{"compound": "Pt3Al5Si", "space_group": "P4/nmm", "method": "r²SCAN, from the optical spectrum", "plasma frequency of the conduction electrons [eV]": 6.58}
{"compound": "AuCu3-type YTl3", "space_group": "Pm-3m", "method": "r²SCAN, from the optical spectrum", "plasma frequency of the conduction electrons [eV]": 6.52}
{"compound": "K2TiNiH6", "space_group": "P4/mmm", "method": "r²SCAN+rVV10, from the optical spectrum", "plasma frequency of the conduction electrons [eV]": 3.42}
{"compound": "NbNiTe2", "space_group": "Pmna", "method": "r²SCAN, from the optical spectrum", "plasma frequency of the conduction electrons [eV]": 1.89}
{"compound": "HfNbP", "space_group": "Pnma", "method": "r²SCAN, from the optical spectrum", "plasma frequency of the conduction electrons [eV]": 3.44}
{"compound": "BaRh2", "space_group": "Fd-3m", "system": "wavelength: 633, thickness: 10", "method": "PBEsol, from the optical spectrum", "plasma frequency of the conduction electrons [eV]": 3.77}
{"compound": "ZnAs", "space_group": "F-43m", "method": "r²SCAN+rVV10, from the optical spectrum", "plasma frequency of the conduction electrons [eV]": 6.40}
{"compound": "Sn5Sb4Te3", "space_group": "P3m1", "method": "r²SCAN+rVV10, from the optical spectrum", "plasma frequency of the conduction electrons [eV]": 4.25}
{"compound": "Sc2PCl2", "space_group": "R-3m", "method": "r²SCAN+rVV10, from the optical spectrum", "plasma frequency of the conduction electrons [eV]": 3.43}
{"compound": "Li3Pt2Bi2", "space_group": "I-42d", "method": "r²SCAN+rVV10, from the optical spectrum", "plasma frequency of the conduction electrons [eV]": 4.50}
{"compound": "LuTe2", "space_group": "P4/nmm", "method": "r²SCAN+rVV10, from the optical spectrum", "plasma frequency of the conduction electrons [eV]": 5.10}
{"compound": "Mg2RhSi", "space_group": "F-43m", "method": "r²SCAN, from the optical spectrum", "plasma frequency of the conduction electrons [eV]": 5.71}
{"compound": "KCu8Se8", "space_group": "Cmmm", "method": "r²SCAN+rVV10, from the optical spectrum", "plasma frequency of the conduction electrons [eV]": 3.36}
{"compound": "Y2PtAg", "space_group": "Fm-3m", "method": "r²SCAN, from the optical spectrum", "plasma frequency of the conduction electrons [eV]": 5.22}
{"compound": "Na2SnBi", "space_group": "P4/mmm", "method": "r²SCAN+rVV10, from the optical spectrum", "plasma frequency of the conduction electrons [eV]": 7.35}
{"compound": "ZrMoP2", "space_group": "Imm2", "method": "r²SCAN, from the optical spectrum", "plasma frequency of the conduction electrons [eV]": 1.63}
{"compound": "Pb3Zn17S17", "space_group": "P3m1", "system": "wavelength: 555, thickness: 200", "method": "r²SCAN, from the optical spectrum", "plasma frequency of the conduction electrons [eV]": 2.14}
{"compound": "Mg2CdIn", "space_group": "I4/mmm", "method": "r²SCAN, from the optical spectrum", "plasma frequency of the conduction electrons [eV]": 8.07}
{"compound": "Ca4In3Ge4", "space_group": "C2/m", "method": "r²SCAN, from the optical spectrum", "plasma frequency of the conduction electrons [eV]": 2.76}
{"compound": "K2Ag3BH4", "space_group": "P3m1", "system": "wavelength: 633, thickness: 10", "method": "r²SCAN, from the optical spectrum", "plasma frequency of the conduction electrons [eV]": 4.63}
{"compound": "BaPdGe", "space_group": "P213", "method": "r²SCAN, from the optical spectrum", "plasma frequency of the conduction electrons [eV]": 2.14}
{"compound": "Hg3I", "space_group": "P-62m", "method": "r²SCAN+rVV10, from the optical spectrum", "plasma frequency of the conduction electrons [eV]": 4.94}
{"compound": "ordered Na0.5Li2.5Sn", "space_group": "R3m", "system": "wavelength: 633, thickness: 10", "method": "PBEsol, from the optical spectrum", "plasma frequency of the conduction electrons [eV]": 4.36}
{"compound": "Ti2Pd3Pt3", "space_group": "P63/mmc", "system": "wavelength: 633, thickness: 10", "method": "r²SCAN, from the optical spectrum", "plasma frequency of the conduction electrons [eV]": 1.60}
{"compound": "PdSeCl", "space_group": "P42/mmc", "system": "wavelength: 633, thickness: 10", "method": "r²SCAN+rVV10, from the optical spectrum", "plasma frequency of the conduction electrons [eV]": 4.45}
{"compound": "SrTl4", "space_group": "I4/mmm", "method": "r²SCAN, from the optical spectrum", "plasma frequency of the conduction electrons [eV]": 5.98}
{"compound": "Pd2B", "space_group": "P-3m1", "method": "r²SCAN, from the optical spectrum", "plasma frequency of the conduction electrons [eV]": 6.96}
{"compound": "V5S4", "space_group": "I4/m", "method": "r²SCAN, from the optical spectrum", "plasma frequency of the conduction electrons [eV]": 2.84}
{"compound": "Li2Mg2HgCd5", "space_group": "R-3m", "method": "r²SCAN, from the optical spectrum", "plasma frequency of the conduction electrons [eV]": 6.93}
{"compound": "LiAg4SbO4", "space_group": "P2/c", "method": "r²SCAN+rVV10, from the optical spectrum", "plasma frequency of the conduction electrons [eV]": 2.96}
{"compound": "trigonal IrTe2", "method": "r²SCAN+rVV10, from the optical spectrum", "plasma frequency of the conduction electrons [eV]": 5.02, "measured": "plasma energy 4.84 eV (roughly, in the basal plane, at 300 K, by optical reflectance, on a single crystal)"}
{"compound": "Ta2WRu", "space_group": "Fm-3m", "method": "r²SCAN, from the optical spectrum", "plasma frequency of the conduction electrons [eV]": 3.85}